First-principles data

Crystal; Symmetry; Case; Theory; Remark; Result; expt.
C16H11ClO; #1; +1% biaxial strain in the (001) plane, other dimensions held; rVV10; -; "hole mass (harmonic mean over directions) 2.702 m_e; energy relative to the unstrained cell 0.180 meV/atom; mean in-plane stress, positive in tension 0.280 GPa"; -
InAuGeSe4; #82; on the lattice of AgInGeSe4; WC; doubtful: the gap is so narrow that the bands may be inverted; hole mass (harmonic mean over directions) 0.095 m_e; -
C14H24Si2; #12; -; DFT (LDA); doubtful; hole mass (harmonic mean over directions) 2.347 m_e; -
AlGaIn2P4; #160; +1.6% biaxial strain in the (0001) plane, other dimensions held; DFT-r2SCAN; -; "hole mass (harmonic mean over directions) 0.234 m_e; energy relative to the unstrained cell 6.313 meV/atom; mean in-plane stress, positive in tension 2.754 GPa"; -
Ta2NbSbO10; Pm; +4.5% biaxial strain in the (010) plane; rev-vdW-DF2; doubtful; hole mass (harmonic mean over directions) 5.811 m_e; -
Cd2SnSe3S; Cm; +3.6% uniaxial strain along [001]; DFT-PBEsol; -; "hole mass (harmonic mean over directions) 0.293 m_e; energy relative to the unstrained cell 4.199 meV/atom; uniaxial stress, positive in tension 1.442 GPa"; -
W3Se3S2Te; #8; -; rev-vdW-DF2; -; hole mass (harmonic mean over directions) 0.876 m_e; -
C14H4S12; P-1; -3% biaxial strain in the (001) plane, other dimensions held; mTASK; -; hole mass (harmonic mean over directions) 2.074 m_e; -
tetragonal platinum(II) sulfide; -; +0.75% biaxial strain in the (001) plane; DFT-r2SCAN; doubtful; hole mass (harmonic mean over directions) 0.460 m_e; -
PbHg2SeTe2; Cm; -; WC; -; hole mass (harmonic mean over directions) 0.608 m_e; -
C11H8BrN3O; #2; -; DFT (LDA); doubtful; hole mass (harmonic mean over directions) 2.722 m_e; -
C12H12Cl4N2Pt; #2; -; HSE06+D3(BJ); doubtful; hole mass (harmonic mean over directions) 2.284 m_e; -
CaSrS2O8; #148; -; r²SCAN+rVV10; -; hole mass (harmonic mean over directions) 2.815 m_e; -
KCsNH5; #8; -; optB88-vdW; doubtful; hole mass (harmonic mean over directions) 7.180 m_e; -
Ga3Al2As4Sb; Cm; on the lattice of Ga3Al2P4Sb; DFT-PBEsol; -; hole mass (harmonic mean over directions) 0.184 m_e; -
BS; Fmm2; on the lattice of BSe; DFT (LDA); -; hole mass (harmonic mean over directions) 1.093 m_e; unstrained BS (R-3m): hole mass 0.93 m_e (in the basal plane, 295 K, micro-ARPES)
Bi4Ca4O8IBr3; #8; -1% biaxial strain in the (010) plane; DFT-PBEsol; -; "hole mass (harmonic mean over directions) 1.667 m_e; energy relative to the unstrained cell 1.465 meV/atom; mean in-plane stress, positive in tension -0.998 GPa"; -
α-beryllium oxide; -; -3.6% uniaxial strain along [1-100]; r²SCAN+rVV10; -; "hole mass (harmonic mean over directions) 1.078 m_e; energy relative to the unstrained cell 12.22 meV/atom; uniaxial stress, positive in tension -15.45 GPa"; -
RhThP; #216; -; TASK; -; hole mass (harmonic mean over directions) 0.240 m_e; -
Cd3HgSe2Te2; Amm2; -; mBJ; -; "hole mass (harmonic mean over directions) 0.273 m_e; median energy of the optical transitions 4.875 eV"; -
Cd4OS3; #31; -1.5% uniaxial strain along [100]; DFT-r2SCAN; -; "hole mass (harmonic mean over directions) 0.381 m_e; energy relative to the unstrained cell 0.774 meV/atom; uniaxial stress, positive in tension -0.730 GPa"; -
MoW3O12; #107; at 12 GPa; DFT-r2SCAN; doubtful; hole mass (harmonic mean over directions) 1.570 m_e; -
C54H58Ge2; #2; -; r²SCAN+D3(BJ); -; hole mass (harmonic mean over directions) 1.590 m_e; -
Ca3PSb; Pmmn; -; PBEsol+D3(BJ); -; "hole mass (harmonic mean over directions) 0.422 m_e; median energy of the optical transitions 2.960 eV"; -
W2S3Se; #8; -1.2% biaxial strain in the (100) plane; rev-vdW-DF2; -; "hole mass (harmonic mean over directions) 0.815 m_e; energy relative to the unstrained cell 4.801 meV/atom; mean in-plane stress, positive in tension -3.378 GPa"; -
C4H12CuN2O4; #14; at 0.5 GPa; mTASK; doubtful: the run may have ended in a false, metastable or unconverged electronic or spin state; "hole mass (harmonic mean over directions) 5.755 m_e; largest spin moment on one atom 0.634 μB"; -
In2CaTe4; #97; -4.5% biaxial strain in the (001) plane; DFT-PBEsol; -; "hole mass (harmonic mean over directions) 0.360 m_e; energy relative to the unstrained cell 27.69 meV/atom; mean in-plane stress, positive in tension -3.180 GPa"; -
niobium pentoxide; #2; at 4 GPa; r²SCAN+rVV10; -; hole mass (harmonic mean over directions) 2.085 m_e; -
cubic perovskite lead hafnate; -; -; optB88-vdW; doubtful; hole mass (harmonic mean over directions) 1.640 m_e; -
PInO3; #62; -; GAM; -; hole mass (harmonic mean over directions) 1.939 m_e; -
SnSi2O6; C222; +2.4% biaxial strain in the (001) plane; DFT-PBEsol; doubtful; hole mass (harmonic mean over directions) 2.895 m_e; -
C14H8Se2; P21/c; -; HSE06+D3(BJ); doubtful; hole mass (harmonic mean over directions) 3.226 m_e; -